Formula; Symmetry; System; experiment; Method; Result
TiMoN2; Cc; under biaxial strain of +0.75% in the (100) plane; -; optB88-vdW; calculated band gap Eg 0.0 eV
In3GaAl2N6; P3m1; -; -; DFT (PBEsol); harmonic average of the effective mass of holes over crystal directions 0.324 mₑ
SnGe2SeTe2; Imm2; under biaxial strain of +3.6% in the (001) plane; -; DFT (PBE); mean atomic volume 30 Å³/atom
MgMn2Se4; Fd-3m; -; -; LDA (VWN); net magnetic moment μ 0.6 μB/atom
α-SnS; Pnma; -; a = 11.32, b = 4.05, c = 4.242 Å (diffraction, on the paper's own axes), density 5.22 g/cm³ (orthorhombic, 298 K); rVV10; "cell length a 11.49 angstrom; unit cell dimension b 4.064 angstrom; lattice parameter c 4.436 angstrom; volumetric mass density 4.833 g/cm3; average nearest-neighbour interatomic distance 2.685 angstrom; smallest separation between any tin atom and another atom 2.685 angstrom"
SiGe; Iba2; +3.6% biaxial strain in the (001) plane; -; MACE-MPA-0 (machine-learned potential); "ΔE vs. the undeformed cell 20.70 meV per atom; direction-averaged in-plane stress σip (positive for tension) 4.415 GPa"
Bi3Te2Se; P-3m1; fixed Bi3Te2S cell; -; PBE+D3(BJ); bulk modulus K 49 GPa
HfWN2; P-6m2; -; -; DFT (LDA); ΔEf -1.5 eV/atom
cubic strontium difluoride; -; (110) plane strained biaxially by +2%, remaining dimensions unchanged; -; DFT (PBEsol); "ΔE vs. the undeformed cell 5.206 meV per atom; direction-averaged in-plane stress σip (positive for tension) 3.058 GPa"
cubic double perovskite Sr2ZnMoO6; -; P = 4.5 GPa; Sr2ZnMoO6 (I4/m) at ambient pressure: band gap 2.7 eV (powder, diffuse reflectance); DFT (PBE); calculated band gap Eg 2.1 eV
GeSi11; Cm; -; -; GFN1-xTB (tight binding); "longitudinal sound velocity vl (polycrystalline) 7.772 km s⁻¹; speed of sound (shear waves, polycrystal) 4.371 km s⁻¹; Debye temperature from elastic wave velocities 515.4 K"
WMn2Sn; Fm-3m; -; a = 6.317 Å (L21, 298 K); DFT (PBE); "cell length a 6.093 angstrom; volumetric mass density 12.11 g/cm3; average nearest-neighbour interatomic distance 2.638 angstrom"